Simulation summary

HSE06@PBE predicts that PbHf2SiO8 [I-4m2, No. 119] has a calculated bandgap of 3.79 eV.

HSE06@PBE gives Na3As-type lithium phosphide a calculated bandgap of 1.33 eV.

hybrid DFT (HSE06) gives HfSSe [P3m1] (-3.6% biaxial strain in the (0001) plane, other dimensions held) (remark: doubtful: the step to a band edge, which was taken from another method's bands, may not hold here) a calculated bandgap of 0.57 eV.

DFT-PBEsol gives YScB4N6 [Cm] a calculated bandgap of 2.03 eV.

DFT (r2SCAN) predicts that GeSiO4 [P6_3, No. 173] has a calculated bandgap of 4.83 eV.

HSE06@PBE gives ZrHfSrBaO6 [F-43m, No. 216] a calculated bandgap of 5.29 eV.

DFT-PBE gives an ultrathin sheet of SnZrS2Se2 (+1.5% in-plane biaxial strain) a calculated bandgap of 0.00 eV.

DFT-PBE gives LaScAl2O6 [I-42m] a calculated bandgap of 3.15 eV.

DFT-PBEsol gives an ultrathin sheet of Sb2SeTe2 a calculated bandgap of 0.79 eV.

DFT (LDA) predicts that NiRuSi4 [R-3m, No. 166] has a calculated bandgap of 0.00 eV.

GW (G₀W₀@PBE) gives Cu3NaO2 [R-3m, No. 166] (pressure: 10 GPa) a calculated bandgap of 2.58 eV.

HSE03 predicts that Ga3NPAs [P3m1, No. 156] has a calculated bandgap of 0.00 eV.

GLLB-SC gives CsCu2Cl3 [Cmcm] a calculated bandgap of 4.72 eV. In the lab, CsCu2Cl3 (Cmcm) shows an optical gap of 4.33 eV (film, 90 K, optical absorption).

DFT-PBEsol gives ZrHfSr2O6 [P4/mmm, No. 123] a calculated bandgap of 3.35 eV.

HSE06+D3(BJ)-ATM gives Zn2MgTe3 [Imm2, No. 44] (under biaxial strain of +1% in the (001) plane) a calculated bandgap of 2.42 eV.

DFT-PBEsol predicts that Ta5HfC6 [P-3m1, No. 164] (uniaxially strained by -1.2% along [0001]) has a calculated bandgap of 0.00 eV.